We ran DFT-PBEsol on BaCa2GaO4F [I4/mcm] and found that its cell volume per atom is 13.4 Å³/atom.
When AgCu4NiSn2 intermetallic [Pm] (biaxially strained by +1% in the (010) plane) is calculated with DFT-PBEsol, the cell volume per atom is 14.5 Å³/atom.
Experiment gives C6H8N8O8 (C2/m) at ambient pressure a volume of 9.69 Å³/atom (294 K, diffraction). We ran PET-OMAD-S+D3(BJ) (machine-learned potential) on C6H8N8O8 [C2/m] (external pressure of 6 GPa) and found that its cell volume per atom is 7.8 Å³/atom.
When CsKSF6 [P312] (fixed CsKSeF6 cell) is calculated with DD-RSH-CAM, the calculated lowest direct bandgap is 8.452 eV and the median photon energy of the optical transitions is 14.90 eV.